Simulation summary

Formula; Symmetry; Functional; Remark; E_f [eV per atom]; lab value
Mo2TaCN2; Cm, No. 8; r2SCAN+SOC; -; -0.65; -
Cd4SnTe5; Imm2; HSE06; -; -0.46; -
SrCuSn2Si; I4mm; PET-OMat-S (machine-learned potential); -; -0.28; -
chalcostibite CuSbS2; -; PET-MAD-S 1.6 (machine-learned potential); -; -0.34; formation enthalpy -127 kJ/mol (at 298 K, by electromotive force measurements)
RhW3; Pm-3m, No. 221; AM05; -; 0.14; -
ZnCd3Te3S; Cm; PET-MAD-S 1.6 (machine-learned potential); -; -0.63; -
LaLuS3; Cmcm; revTPSS; doubtful: it includes the strain energy of another functional's geometry; -2.27; -
InPtZr; P63/mmc, No. 194; HSE06; doubtful: it includes the strain energy of another functional's geometry; -0.91; -